First-principles data

Q: What does PET-OMAD-S (machine-learned potential) give for C49 titanium disilicide (Cmcm, no. 63)?
A: The elastic Debye temperature θ$_{D}$ is 669.4 K.
As measured, TiSi2 (Fddd) has a Debye temperature of 727 K (single crystal, from elastic constants, Hill average of Nakamura's measured single-crystal elastic constants).